DFT results

Experiment gives Mn3Si (Fm-3m) a volume of 11.67 Å³/atom (diffraction).
Task: estimate the r²SCAN result for Mn₃Si (trimanganese silicide) (Pm3̄m).
Answer: volume per atom 12.3 Å³ per atom

When AgSnF6 (P-1) is measured, the volume is 14.73 Å³/atom (diffraction).
Task: estimate the GGA-PBE result for AgSnF₆ (P1̄).
Answer: volume per atom 16.5 Å³ per atom

Q: What does r²SCAN give for Li2MnPt2 (P-1)?
A: The volume per atom is 14.3 Å³ per atom.

Q: What does r2SCAN+U give for Ni₁₂Fe₇O₂₄ (C2/m)?
A: The volume per atom is 10.1 Å³ per atom.